Computed values

At the PBE level, Bi4BrNO4 in No. 12 (uniaxial [010] strain of -4.5%) shows a calculated lowest direct band-gap energy E_dir of 0.728 eV.

According to optB88-vdW, Rb5PI2 in P4/mmm (at 2 GPa) has a calculated lowest direct band-gap energy E_dir of 0.955 eV.

According to GW (G0W0@PBEsol), cuprite (copper(I) oxide) has a calculated lowest direct band-gap energy E_dir of 1.310 eV. When it is measured, the band gap is 2.2 eV (cuprite).

According to PBEsol, MgZnO2 in P-3m1 (+2.4% uniaxial strain along [11-20]) has a calculated lowest direct band-gap energy E_dir of 1.822 eV. Measurements on MgZnO2 (alloy, P63mc) find a band gap of 4.5 eV (film).

According to optB86b-vdW, ordered PbZr0.5Ti0.5O3 in No. 25 (uniaxial [100] strain of +1.5%) has a calculated lowest direct band-gap energy E_dir of 2.327 eV.

At the PBE0@PBE level, LiAlO2 in P41212 (-0.8% biaxial strain in the (001) plane) shows a calculated lowest direct band-gap energy E_dir of 7.258 eV.

At the mBJ level, Mg2CdZn2O5 in R3m (-3% uniaxial strain along [0001]) shows a calculated lowest direct band-gap energy E_dir of 2.046 eV.

According to GW (G0W0@PBE), hexagonal boron nitride has a calculated lowest direct band-gap energy E_dir of 4.967 eV. In the lab, BN (hexagonal layered, P63/mmc) shows a smallest direct gap of 6.36 eV (film, 300 K, photocurrent excitation spectroscopy).

At the PBE0@PBE level, ordered HfSn0.5Si0.5O4 in No. 119 ((001) biaxial strain, ε = -1%) shows a calculated lowest direct band-gap energy E_dir of 6.177 eV.

At the HSE06@PBE level, Ba3BPO3 in P63/mmc (-1% biaxial strain in the (0001) plane) shows a calculated lowest direct band-gap energy E_dir of 2.556 eV.

According to LAK, As3Cs5Sr2 in No. 139 ((100) biaxial strain, ε = +0.75%) has a calculated lowest direct band-gap energy E_dir of 0.476 eV.

According to PBE+D3(BJ), ordered Sn0.2Si0.8C in No. 44 has a calculated lowest direct band-gap energy E_dir of 0.984 eV.

According to PBE, AlIn2N6Sc3 in No. 156 has a calculated lowest direct band-gap energy E_dir of 1.522 eV.

According to GFN1-xTB (tight binding), a nanosheet of tungsten disulfide (uniaxial strain of +3.2% in the sheet plane, transverse to the shortest primitive vector, no Poisson relaxation) has a calculated lowest direct band-gap energy E_dir of 1.892 eV.

At the HSE03 level, copper cadmium germanium selenide in No. 121 shows a calculated lowest direct band-gap energy E_dir of 0.527 eV. In experiments on it, the band gap is 1.14 eV (powder, external quantum efficiency edge).

At the PBE level, S3SeSnZr in No. 156 (at the lattice parameters of TiSnS3Se) (remark: doubtful: the gap is so narrow that the bands may be crossed or inverted) shows a calculated lowest direct band-gap energy E_dir of 0.879 eV.